Computed values

[PBE+D3] TlAgTe2 in I-4m2: lattice constant a = 3.417 Å, lattice constant c = 19.323 Å; vs measured: a = 3.92, c = 15.22 Å (298 K)
[vdW-DF2] monoclinic Li2MoO3(TeO3) in P2_1/c: lattice constant a = 5.484 Å, lattice constant b = 13.572 Å, lattice constant c = 8.599 Å, cell angle β = 124.67 degrees
[r2SCAN0] V2C in Pbcn: lattice constant a = 4.427 Å, lattice constant b = 5.775 Å, lattice constant c = 4.918 Å; vs measured: a = 4.567, b = 5.744, c = 5.026 Å (diffraction, on the paper's own axes)
[PBEsol] cubic strontium in Fm-3m: lattice constant a = 5.920 Å; vs measured: a = 6.08 Å (fcc, 298 K)
[r2SCAN0] Al2SiO4(OH)2 in Pnma: lattice constant a = 8.902 Å, lattice constant b = 8.471 Å, lattice constant c = 4.643 Å
[B3LYP] Be3Mn4Si3O12S in P-43n: lattice constant a = 8.327 Å; vs measured: a = 8.29 Å (helvite)
[r2SCANh] tausonite (strontium titanate): lattice constant a = 3.896 Å; vs measured: a = 3.905 Å (cubic perovskite, single crystal, XRD)
[revPBE+D3] monoclinic gallium oxide: lattice constant a = 12.353 Å, lattice constant b = 3.068 Å, lattice constant c = 5.855 Å, cell angle β = 103.68 degrees; vs measured: a = 12.219, b = 3.04, c = 5.805 Å (monoclinic beta, ceramic, powder XRD, on the paper's own axes)
[optB88-vdW] monoclinic chromium(III) chloride: lattice constant a = 5.990 Å, lattice constant b = 10.368 Å, lattice constant c = 6.080 Å, cell angle β = 108.65 degrees; vs measured: a = 5.96, b = 10.319, c = 6.116 Å (monoclinic, powder, 293 K, neutron diffraction, on the paper's own axes)
[PBE] orthorhombic aluminum tungstate: lattice constant a = 12.839 Å, lattice constant b = 9.177 Å, lattice constant c = 9.262 Å
[PBE] Co2TiGa in Fm-3m: lattice constant a = 5.835 Å; vs measured: a = 5.848 Å (298 K)
[PBE+D3] rocksalt silver chloride: lattice constant a = 5.511 Å; vs measured: a = 5.55 Å